monoclinic PbCrO4: theory against experiment

Bulk modulus: expt.: 57 GPa (powder, 295 K, X-ray diffraction in a diamond cell) | calculated: rev-vdW-DF2 48.7 GPa; DFT-LDA 61.5 GPa; r²SCANh 47.1 GPa; hybrid DFT (HSE06) 31.8 GPa; SCAN 50.6 GPa; B3LYP 25.4 GPa; vdW-DF2 43.1 GPa; vdW-DF-cx 50.2 GPa; DFT (PBEsol) 46.1 GPa; AM05 31.4 GPa; DFT (PBE) 28.8 GPa; LAK 51 GPa; RPA, on the r²SCAN structure 53.9 GPa; r²SCAN+rVV10 57.7 GPa
Formation energy: expt.: -930.9 kJ/mol, or -1.608 eV/atom (formation enthalpy, 298.15 K); -217.7 kcal/mol, or -1.573 eV/atom (formation enthalpy, 298 K); -225.2 kcal/mol, or -1.628 eV/atom (formation enthalpy, single crystal, 298 K); -926.8 kJ/mol, or -1.601 eV/atom (formation enthalpy, 298 K, solution calorimetry by Dellien et al.) | calculated: r²SCAN+D4 -1.809 eV/atom; BLYP -1.828 eV/atom; B3LYP -1.667 eV/atom; DFT (r2SCAN) -1.765 eV/atom; optB86b-vdW -1.807 eV/atom; MS2 -1.618 eV/atom; vdW-DF-cx -1.737 eV/atom; PBE+U -1.762 eV/atom; PBE0 -1.441 eV/atom; DFT-LDA -1.898 eV/atom; hybrid DFT (HSE06) -1.431 eV/atom; DFT (PBE) -1.691 eV/atom; DFT (PBEsol) -1.705 eV/atom; revTPSS -1.599 eV/atom
Volume: expt.: 14.67 Å³/atom (diffraction); 14.62 Å³/atom (diffraction) | calculated: B3LYP 15.93 Å³/atom; PBEsol, at 300 K with vibrations, on the crystal relaxed again in that 14.77 Å³/atom; PBE0 15.14 Å³/atom; MS2 14.6 Å³/atom; DFT (PBEsol) 14.49 Å³/atom; r²SCAN, at 300 K with vibrations 14.96 Å³/atom; BEEF-vdW 16.05 Å³/atom; rev-vdW-DF2 14.79 Å³/atom; hybrid DFT (HSE06) 15.2 Å³/atom; vdW-DF-cx 14.52 Å³/atom; DFT (PBE) 15.61 Å³/atom; vdW-DF3-opt2 14.66 Å³/atom; DFT (r2SCAN) 14.69 Å³/atom; DFT-LDA 13.74 Å³/atom